DFT results

Measurements on Al (Fm-3m) find a vacancy formation energy of 0.66 eV (by positron annihilation). PBEsol gives a neutral single vacancy (v_Al) in hcp Al [P6_3/mmc] (72-atom cell, from the pure elements) (remark: doubtful) a formation energy of 0.7 eV.

AM05 predicts that a neutral aluminum-on-antimony antisite (Al_Sb) in AlInPSb [R3m] (28-atom cell, from the pure elements) (remark: doubtful: it includes the strain energy of another functional's geometry) has a formation energy of 0.4 eV.

PBEsol gives a neutral missing indium atom (v_In) in GaInCu2O4 [P-3m1] (32-atom cell, from the pure elements) a formation energy of 5.6 eV.

PBEsol gives a neutral missing zirconium atom (v_Zr) (8-fold site) in Zr3GeO8 [I-42m] (24-atom cell, from the pure elements) (remark: doubtful: it includes the strain energy of another functional's geometry) a formation energy of 17.1 eV.

RPBE gives a neutral silicon-on-carbon antisite (Si_C) (site 4 of 5) in ordered Sn0.2Si0.8C [P3m1] (40-atom cell, from the pure elements) (remark: doubtful: it includes the strain energy of another functional's geometry) a formation energy of 4.2 eV.

PBE+D3 gives a neutral interstitial oxygen atom (O_i) in LiBC [P6_3/mmc] (54-atom cell, from the pure elements) (remark: doubtful: it includes the strain energy of another functional's geometry) a formation energy of -0.4 eV.

LDA gives a neutral missing nitrogen atom (v_N) (next to 2 Al and 3 Sc) in ordered Sc0.5Al0.5N [P-6m2] (48-atom cell, from the pure elements) a formation energy of 4.1 eV.

PBEsol gives a neutral missing germanium atom (v_Ge) (site 3 of 3) in ordered Ge0.25Si0.75 [Pm] (24-atom cell, Ge-rich) (remark: doubtful: the cells may differ in a second way, such as a distortion that only some of them made, so their differences needn't come from the stated change) a formation energy of 3.0 eV.

PET-OMat-S (machine-learned potential) predicts that a neutral phosphorus-on-indium antisite (P_In) (next to 1 P and 3 Sb) in ordered InP0.5Sb0.5 [P3m1] (36-atom cell, from the pure elements) has a formation energy of 1.2 eV.

PBE+D3(BJ) predicts that neutral interstitial sulfur (S_i) in NbS2 [P6_3/mmc] (24-atom cell, S-rich) has a formation energy of 1.2 eV.

PBEsol predicts that a neutral Mo-on-Si antisite (site 2 of 4) in MoSi4C5 [P3m1] (40-atom cell, from the pure elements) has a formation energy of 3.8 eV.

r²SCAN gives a neutral interstitial carbon atom (C_i) in rhombohedral Sb [R-3m] (32-atom cell, from the pure elements) (remark: doubtful: it includes the strain energy of another functional's geometry) a formation energy of 3.7 eV.

r²SCAN gives a neutral missing boron atom (v_B) in CuAl2-type Fe2B (24-atom cell, B-rich) a formation energy of 1.7 eV.

SevenNet-l3i5 (machine-learned potential) predicts that a neutral missing nitrogen atom (v_N) in TlTi3N [Pm-3m] (35-atom cell, from the pure elements) has a formation energy of 3.5 eV.

MACE-MPA-0 (machine-learned potential) gives neutral interstitial tin (Sn_i) in SnTiPb2O6 [I4mm] (30-atom cell, from the pure elements) a formation energy of 5.4 eV.

PW91 gives a neutral aluminum-on-boron antisite (Al_B) in Al3BN4 [P-42m] (under +2.4% of biaxial strain in the (001) plane, 32-atom cell, from the pure elements) (remark: doubtful: it includes the strain energy of another functional's geometry) a formation energy of -1.8 eV.

r²SCAN gives a neutral In-on-Sb antisite (next to 3 Al and 1 In) in In2AlSb2As [P3m1] (24-atom cell, from the pure elements) (remark: doubtful: it includes the strain energy of another functional's geometry) a formation energy of 1.9 eV.

r2SCAN+rVV10 predicts that a neutral arsenic-on-aluminum antisite (As_Al) (site 1 of 4) in Al4Ga4As3Sb5 [P1] (32-atom cell, from the pure elements) (remark: doubtful) has a formation energy of 1.8 eV.

PBEsol gives a neutral Sc-on-Ba antisite in Ba2ScTaO6 [P4/mmm] (30-atom cell, from the pure elements) (remark: doubtful) a formation energy of 0.7 eV.

PBE gives neutral interstitial gallium (Ga_i) in Al2GaInN4 [Pmm2] (32-atom cell, from the pure elements) (remark: doubtful: it includes the strain energy of another functional's geometry) a formation energy of 7.4 eV.

TPSS gives a neutral interstitial hydrogen atom (H_i) in W2TaN3 [P-6m2] (24-atom cell, from the pure elements) (remark: doubtful: it includes the strain energy of another functional's geometry) a formation energy of 1.6 eV.

LDA gives a neutral interstitial fluorine atom (F_i) in ordered In0.5Ga0.5Se [P-6m2] (32-atom cell, from the pure elements) a formation energy of -2.6 eV.

PET-OMat-S (machine-learned potential) predicts that a neutral missing scandium atom (v_Sc) in CuScOTe [Pmm2] (32-atom cell, from the pure elements) has a formation energy of 5.2 eV.

PBE+D3(BJ) gives a neutral missing selenium atom (v_Se) (site 2 of 3) in ordered PtSe1.5Te0.5 [P-3m1] (36-atom cell, from the pure elements) a formation energy of 2.1 eV.

r²SCAN predicts that a neutral interstitial boron atom (B_i) in MoWNbSi6 [Fmm2] (27-atom cell, from the pure elements) has a formation energy of 0.9 eV.

PBEsol predicts that a neutral missing sulfur atom (v_S) in MnSbS3 [R-3] (30-atom cell, from the pure elements) (remark: doubtful: it includes the strain energy of another functional's geometry) has a formation energy of 1.2 eV.

WC predicts that a neutral missing bismuth atom (v_Bi) in BiNa3Se4 [I-43m] (32-atom cell, from the pure elements) (remark: doubtful: it includes the strain energy of another functional's geometry) has a formation energy of 0.5 eV.

optB88-vdW predicts that a neutral O vacancy (next to 1 Cu and 1 Li) in LiLa4CuO8 [Cmmm] (28-atom cell, from the pure elements) (remark: doubtful: it includes the strain energy of another functional's geometry) has a formation energy of 2.8 eV.

SevenNet-0 (machine-learned potential) predicts that a neutral missing oxygen atom (v_O) (site 1 of 3) in ordered Zr0.25Ti0.75O2 [C222] (36-atom cell, from the pure elements) has a formation energy of 4.0 eV.

PET-OMat-S (machine-learned potential) gives a neutral indium-on-scandium antisite (In_Sc) in Al2InScN4 [P3m1] (32-atom cell, from the pure elements) a formation energy of 3.6 eV.

PBE gives a neutral missing magnesium atom (v_Mg) in ordered Mg0.5Zn0.5F2 [Cmmm] (under -2% of biaxial strain in the (001) plane ({001} on the underlying tetragonal axes), 24-atom cell, from the pure elements) a formation energy of 11.6 eV.

PBE+D3(BJ) predicts that a neutral missing selenium atom (v_Se) (site 2 of 3) in ordered MoS1.25Se0.75 [P3m1] (36-atom cell, from the pure elements) has a formation energy of 2.7 eV.